First-principles data

Formula	Symmetry	System	measured	Functional	Remark	Result
Cd2Sn2SiO8	C2/m	at 2.5 GPa	-	PBEsol	doubtful	harmonic average of the effective mass of holes over crystal directions 1.550 m0
CSe2	P42/mnm	at 2 GPa	-	LDA	-	calculated bandgap energy 1.61 eV
tetragonal SrVCoP2	#119	-	-	MS-B86bl	-	density of states within about 0.2 eV of the Fermi energy 0.660 states/eV per atom; spin polarisation near the Fermi level -13.30 %; largest local spin magnetic moment μ_spin 1.222 μB
epsilon-trinickel nitride	-	-	-	r2SCAN	-	formation energy from the elements 0.03 eV atom⁻¹
TaNiGa	P-62m	+1% biaxial strain in the (0001) plane	-	PET-OMat-S (machine-learned potential)	-	cell volume per atom 14.5 Å3/atom
hexagonal ZrMn6AlIn3Sn2	#187	nonmagnetic calculation	-	MS-PBEl	-	density of states within about 0.4 eV of the Fermi energy 1.159 states/eV per atom
W2Rh2CoAl5	P1	Cm order	-	r²SCAN+rVV10	-	calculated bandgap energy 0.00 eV
triclinic Pt2NiPdO8	#2	-	-	HSE06	-	calculated bandgap energy 1.80 eV
monoclinic InGaB2As4	#8	-	-	PBEsol	-	polycrystalline transverse sound velocity 3.187 km/s; Debye temperature ΘD from the average sound velocity 395.8 K
Lu3InC	Pm-3m	-	-	LDA	-	density of states within about 0.2 eV of the Fermi energy 0.149 states/eV per atom
tetragonal Lu3O4Br	#123	-	-	MACE-MPA-0 (machine-learned potential)	-	formation energy from the elements -3.44 eV atom⁻¹
trigonal InAl5As4Bi2	#156	-	-	SCAN	-	calculated bandgap energy 0.00 eV
orthorhombic Ag2PdSe2	#71	-	-	PBEsol	-	density of states within about 0.2 eV of the Fermi energy 0.493 states/eV per atom
orthorhombic ScTaRu	#47	-	-	r²SCAN-L	-	cell volume per atom 17.4 Å3/atom
Tl2O6BrCl	R3m	-	-	BLYP	-	Hill shear modulus 5.98 GPa; Young's modulus (Voigt–Reuss–Hill average) 15.52 GPa; C11 32.08 GPa; C12 14.76 GPa; C13 9.35 GPa
tetragonal CoPt4Ni2Cu	#99	-	-	PET-OMat-S (machine-learned potential)	-	C44 101.0 GPa; Hill-averaged Poisson ratio 0.319; polycrystalline P-wave velocity 4.402 km/s; polycrystalline transverse sound velocity 2.271 km/s; Debye temperature ΘD from the average sound velocity 318.1 K
monoclinic NiSn	#12	-	NiSn (P63/mmc): volume 18.18 Å³/atom (diffraction)	PBEsol	-	cell volume per atom 16.2 Å3/atom
Sr3NbN3	Cmcm	-	-	PBEsol	-	formation energy from the elements -0.99 eV atom⁻¹
monoclinic Mo3VSe4Te4	#6	uniaxial ε_[010] = -4.5%, ε⊥ = 0	-	OFR2	-	density of states within about 0.4 eV of the Fermi energy 0.396 states/eV per atom
tetragonal CeY2In3	#123	-	-	PBEsol	-	unit cell dimension a 3.415 Å; c-axis length 13.13 Å; volumetric mass density 7.181 g/cm³; mean NN distance 3.246 Å
rhombohedral LaYAl2O6	#155	-	-	PBEsol	-	calculated bandgap energy 4.55 eV
rhombohedral HfZrTa2N4	#160	-	-	LDA	doubtful: it includes the strain energy of another functional's geometry	formation energy from the elements -1.97 eV atom⁻¹
orthorhombic tantalum disulphide	#42	orthorhombic Fmm2 starting geometry	TaS2 (P63/mmc): formation enthalpy -354 kJ/mol (powder, Kubaschewski's thermochemical tables)	LDA+SOC	-	formation energy from the elements -1.23 eV atom⁻¹
cubic caesium nickel fluoride	#221	-	CsNiF3 (P63/mmc): ordered moment 2.26 μB (for Ni, neutron diffraction)	PBEsol+U	not the ground state	largest local spin magnetic moment μ_spin 1.897 μB
monoclinic TaNbN	#8	+0.75% (001) biaxial strain	-	PBEsol	-	cell volume per atom 13.3 Å3/atom
monoclinic W2SeTe3	#6	+0.75% (001) biaxial strain	-	revTPSS	-	density of states within about 0.2 eV of the Fermi energy 0.213 states/eV per atom
triclinic CaCdGe2As4	#1	-	-	LDA	doubtful: it includes the strain energy of another functional's geometry	formation energy from the elements -0.22 eV atom⁻¹
orthorhombic LaCoIrAsP	#21	-	-	optB86b-vdW	-	cell volume per atom 17.7 Å3/atom
orthorhombic La4PdPtAl2	#25	-	-	r2SCAN	-	density of states within about 0.2 eV of the Fermi energy 1.102 states/eV per atom
orthorhombic NbNiGe	#62	-	-	PET-MAD-S 1.6 (machine-learned potential)	-	cell volume per atom 14.2 Å3/atom
orthorhombic Sc4Bi3Se	#65	external pressure of 1.5 GPa	-	r2SCAN	-	cell volume per atom 25.0 Å3/atom
rhombohedral LiCa2AgCl6	#146	external pressure of 0.5 GPa	-	N12	-	cell volume per atom 23.8 Å3/atom